Calculated properties

crystal	symmetry	system	theory	remark	result	experiment
Mo2S2SeTe	P-6m2	-	rVV10	-	calculated largest E_g near the Fermi energy 0.299 eV; calculated energy of the lowest unoccupied state relative to the highest occupied state 0.299 eV	-
Ag2S3Si	P21/c, No. 14	platinum substitutional on silver (4-fold site), 12.5% Pt doping	r²SCAN	doubtful: this method may have relaxed the cell to another structure than the given one	calculated largest E_g near the Fermi energy 1.069 eV; calculated energy of the lowest unoccupied state relative to the highest occupied state 0.256 eV	-
yttrium scandium indium nitride YScInN3	P2/m, No. 10	neutral nitrogen self-interstitial, 24 atoms per supercell	DFT-LDA	-	calculated largest E_g near the Fermi energy 0.339 eV; calculated energy of the lowest unoccupied state relative to the highest occupied state 0.000 eV	-
Al2BiO8Sb	Cmmm, No. 65	-	r2SCANh	doubtful	calculated largest E_g near the Fermi energy 1.869 eV	-
CaLa2O4	Fd-3m	neutral O vacancy, 28-atom cell	r2SCAN50	-	calculated largest E_g near the Fermi energy 4.642 eV; calculated energy of the lowest unoccupied state relative to the highest occupied state 3.246 eV	-
barium thiosilicate	P21/m, No. 11	aluminum substitutional on silicon, 1 in every 4 substituted	r2SCAN+D4	-	calculated largest E_g near the Fermi energy 3.181 eV; calculated energy of the lowest unoccupied state relative to the highest occupied state 0.000 eV	-
AlCu2InS3Se	P1, No. 1	-	DD-RSH-CAM	-	calculated largest E_g near the Fermi energy 2.428 eV; calculated energy of the lowest unoccupied state relative to the highest occupied state 2.428 eV	-
rhombohedral perovskite potassium niobate	-	selenium substitutional on oxygen, 1 in every 21 substituted	GGA-PBEsol	-	calculated largest E_g near the Fermi energy 1.437 eV; calculated energy of the lowest unoccupied state relative to the highest occupied state 1.437 eV	-
ε-indium monoselenide	-	copper substitutional on indium (site 2 of 2), 1 in every 16 substituted	HSE	-	calculated largest E_g near the Fermi energy 0.564 eV; calculated energy of the lowest unoccupied state relative to the highest occupied state 0.444 eV	undoped InSe (P-6m2): band gap = 1.31 eV (4 K, near-band-edge photoluminescence peak)
Cl3RhTe6	R-3c, No. 167	-	vdW-DF3-opt1	-	calculated largest E_g near the Fermi energy 0.918 eV; calculated energy of the lowest unoccupied state relative to the highest occupied state 0.918 eV	-
lead hafnium titanium oxide Pb4Hf3TiO12	Pm, No. 6	-	DD-r2SCANH	-	calculated largest E_g near the Fermi energy 4.513 eV; calculated energy of the lowest unoccupied state relative to the highest occupied state 4.513 eV	-
Mo2S3Se	P-6m2, No. 187	iodine substitutional on sulfur (site 3 of 3), 1 in every 18 substituted	HSE06+D3(BJ)	-	calculated largest E_g near the Fermi energy 0.787 eV; calculated energy of the lowest unoccupied state relative to the highest occupied state 0.000 eV	Mo2S3Se (alloy, P63/mmc): optical gap = 1.79 eV (1 layer, photoluminescence)
magnesium vanadium oxide MgV2O5	Cmcm, No. 63	cadmium substitutional on vanadium, 25% Cd doping	HSE	doubtful	calculated largest E_g near the Fermi energy 0.764 eV	-
BeCdSe2	I-42d	neutral Li interstitial, 32-atom cell	r²SCAN	-	calculated largest E_g near the Fermi energy 2.305 eV; calculated energy of the lowest unoccupied state relative to the highest occupied state 0.000 eV	-
rubidium magnesium chloride	Pm-3m, No. 221	neutral chlorine vacancy defect, 40 atoms per supercell	DD-RSH-CAM	-	calculated largest E_g near the Fermi energy 4.867 eV; calculated energy of the lowest unoccupied state relative to the highest occupied state 2.228 eV; total spin moment m_s of the cell 1 μB; max. atomic spin moment m_s 0.062 μB	-
Cs2Li2ThSe4	C2/m	neutral Li vacancy, 27-atom cell	B3PW91	-	calculated largest E_g near the Fermi energy 2.472 eV; calculated energy of the lowest unoccupied state relative to the highest occupied state 0.428 eV; total spin moment m_s of the cell 1 μB; max. atomic spin moment m_s 0.277 μB	-
Ga4Sb2SnTe	I-42m, No. 121	-	HSEsol	-	calculated largest E_g near the Fermi energy 0.799 eV; calculated energy of the lowest unoccupied state relative to the highest occupied state 0.799 eV	-
scandium nickel iodide Sc7NiI12	R-3, No. 148	neutral iodine vacancy defect (site 1 of 2), 40 atoms per supercell	HSE	doubtful	calculated largest E_g near the Fermi energy 0.723 eV; calculated energy of the lowest unoccupied state relative to the highest occupied state 0.723 eV	-
yttrium scandium gallium nitride YSc2GaN4	Pm, No. 6	-	rev-vdW-DF2	-	calculated largest E_g near the Fermi energy 1.755 eV; calculated energy of the lowest unoccupied state relative to the highest occupied state 1.755 eV	-
Ca4IrO6	R-3c	-	r2SCAN+rVV10	-	calculated largest E_g near the Fermi energy 2.800 eV; calculated energy of the lowest unoccupied state relative to the highest occupied state 0.000 eV	-
magnesium cadmium mercury telluride MgCd2HgTe4	Pm, No. 6	-	sX-LDA	-	calculated largest E_g near the Fermi energy 1.001 eV; calculated energy of the lowest unoccupied state relative to the highest occupied state 1.001 eV	-
orthorhombic AgCNS	-	-	TPSSh	-	calculated largest E_g near the Fermi energy 3.313 eV; calculated energy of the lowest unoccupied state relative to the highest occupied state 3.313 eV	AgCNS (C2/c): band gap = 3.4 eV (powder, nanostructure, diffuse reflectance)
As3BrO6Pb2	P21/m, No. 11	silicon substitutional on arsenic (site 1 of 3), 1 in every 12 substituted	GGA-PBEsol	-	calculated largest E_g near the Fermi energy 1.446 eV; calculated energy of the lowest unoccupied state relative to the highest occupied state 0.469 eV	-
Sr3InRhO6	R-3c	Ru substituting for Rh, 1 in 4	HSE	doubtful	calculated largest E_g near the Fermi energy 2.158 eV	-
P5Sb	Cm, No. 8	arsenic substitutional on phosphorus (site 2 of 5), 1 in every 30 substituted	r2SCAN0	doubtful	calculated largest E_g near the Fermi energy 0.533 eV; calculated energy of the lowest unoccupied state relative to the highest occupied state 0.533 eV	-
CuSbTe	Pnma, No. 62	zinc substitutional on copper, 1 in every 8 substituted	HSE	-	calculated largest E_g near the Fermi energy 0.234 eV; calculated energy of the lowest unoccupied state relative to the highest occupied state 0.000 eV	-
Cs2PtSSe	Imm2, No. 44	neutral platinum vacancy defect, 35 atoms per supercell	MS-PBEl	doubtful: the moment doesn't fit the electron count, so bands are partly filled on this k-mesh	calculated largest E_g near the Fermi energy 1.443 eV; calculated energy of the lowest unoccupied state relative to the highest occupied state 0.000 eV	-
Ag2BaGeSSe3	P1, No. 1	-	HSE12+SOC	-	calculated largest E_g near the Fermi energy 1.501 eV; calculated energy of the lowest unoccupied state relative to the highest occupied state 1.501 eV	-
Mg3ZnS4	P-43m	Cl substituting for S, 1 in 16	r2SCAN+rVV10	-	calculated largest E_g near the Fermi energy 3.408 eV; calculated energy of the lowest unoccupied state relative to the highest occupied state 0.000 eV	-
bismuth sulfide	P-1, No. 2	neutral sulfur vacancy defect (4-fold site), 30 atoms per supercell	HSE	-	calculated largest E_g near the Fermi energy 1.232 eV; calculated energy of the lowest unoccupied state relative to the highest occupied state 1.232 eV	undoped Bi2S3 (Pnma): band gap = 1.3 eV (298 K)
SnSi7	Pmm2	-	HSE	-	calculated largest E_g near the Fermi energy 0.501 eV; calculated energy of the lowest unoccupied state relative to the highest occupied state 0.501 eV	-
Ba5Nb4O15	P-3m1	Ag substituting for Nb (6-fold site), 1 in 4	HSE	-	calculated largest E_g near the Fermi energy 2.791 eV; calculated energy of the lowest unoccupied state relative to the highest occupied state 1.909 eV	undoped Ba5Nb4O15 (layered perovskite, P-3m1): band gap = 3.85 eV